{"formula": "hexagonal MnNb3S6", "sg": "P6322, No. 182", "xc": "PBE", "formation energy [eV per atom]": -1.10}
{"formula": "triclinic LiMg3Mn2Te6", "sg": "P1, No. 1", "xc": "r²SCAN", "density [g/cm³]": 4.07, "energy above competing phases [meV/atom]": 64, "cohesive energy [eV/atom]": 3.05, "states at Fermi level [per eV per atom]": 0.33}
{"formula": "triclinic KHf2AsSe3", "sg": "P-1, No. 2", "xc": "HSE06", "calculated band gap [eV]": 1.02}
{"formula": "monoclinic Mg2Ni3GaO8", "sg": "C2/m, No. 12", "xc": "r²SCAN", "formation energy [eV per atom]": -1.80}
{"formula": "tetragonal GdFe2Co4Si2", "sg": "P4/mmm, No. 123", "xc": "r²SCAN", "density [g/cm³]": 7.68, "energy above competing phases [meV/atom]": 62, "cohesive energy [eV/atom]": 5.06, "states at Fermi level [per eV per atom]": 0.38}
{"formula": "orthorhombic Ba2Rh2IrB2", "sg": "Cmcm, No. 63", "xc": "r²SCAN", "bulk modulus [GPa]": 116}
{"formula": "Na4SiO4", "sg": "P-421c", "xc": "PBE", "formation energy [eV per atom]": -2.02, "lab value": "Na4SiO4 (P-1): formation enthalpy -2100 kJ/mol (298 K, Kubaschewski's thermochemical tables)"}
{"formula": "tetragonal VSiSb", "sg": "P4/nmm, No. 129", "xc": "PBE", "shear modulus [GPa]": 104, "Young's modulus [GPa]": 246}
{"formula": "Fe(OH)2", "sg": "P-3m1", "xc": "r2SCAN+rVV10", "volume [Å³ per atom]": 8.1, "lab value": "Fe(OH)2 (Cmcm): volume 7.45 Å³/atom (diffraction)"}
{"formula": "rhombohedral CdMnO2", "sg": "R-3m, No. 166", "xc": "r2SCAN+U", "lead of parallel spins over the best other order [meV per magnetic atom]": -37}
{"formula": "Lu2O2IBr", "sg": "Pmma", "xc": "HSEsol", "magnetic moment [μB per atom]": 0.00}
{"formula": "orthorhombic Rb2PtTe", "sg": "Cmcm, No. 63", "xc": "r2SCAN+rVV10", "formation energy [eV per atom]": -0.72}
{"formula": "tetragonal RbFeBr4", "sg": "I41/a, No. 88", "xc": "r2SCAN+rVV10", "density [g/cm³]": 3.66, "energy above competing phases [meV/atom]": 6, "cohesive energy [eV/atom]": 3.11}
{"formula": "orthorhombic CaMnO3", "xc": "LAK", "calculated excess of the least direct gap over the band gap in LAK [eV]": 0.04}
{"formula": "orthorhombic Ca2VSbO6", "sg": "Cmc21, No. 36", "xc": "r²SCAN", "density [g/cm³]": 3.92, "energy above competing phases [meV/atom]": -6, "cohesive energy [eV/atom]": 5.56}
{"formula": "triclinic Nb2I2Br5Cl", "sg": "P1, No. 1", "xc": "r²SCAN", "volume [Å³ per atom]": 32.9}
{"formula": "orthorhombic Li3GaP2", "sg": "Ibam, No. 72", "xc": "PBE", "magnetic moment [μB per atom]": 0.00}
{"formula": "ilmenite-type CoTiO3", "xc": "PBEsol+DMFT at 600 K, paramagnetic", "largest instantaneous local moment along one axis by DMFT [μB]": 2.88, "paramagnet's largest lasting local moment along one axis by DMFT [μB]": 2.9}
{"formula": "CoReO4", "sg": "Cmmm", "xc": "r2SCAN+U", "largest atomic moment [μB]": 2.58, "magnetisation [T]": 0.00, "lead of parallel spins over the best other order [meV per magnetic atom]": -30}
{"formula": "hexagonal BaCuGe", "sg": "P63/mmc, No. 194", "xc": "PBE", "volume [Å³ per atom]": 26.4}
{"formula": "tetragonal Cs3CoCl5", "sg": "I4/mcm, No. 140", "xc": "r2SCAN+rVV10", "remark": "the magnetic order is undecided", "magnetic moment [μB per atom]": 0.33}
{"formula": "monoclinic TlMnF4", "sg": "C2/c, No. 15", "xc": "r2SCAN+U fit to orders, Monte Carlo", "Curie temperature by the fit to orders [K]": 36}
{"formula": "tetragonal Mg3Fe2H14", "sg": "P-4, No. 81", "case": "non-spin-polarized", "xc": "r²SCAN", "formation energy [eV per atom]": -0.12}
{"formula": "hexagonal ZnWN2", "sg": "P63mc, No. 186", "xc": "r²SCAN", "formation energy [eV per atom]": -0.42}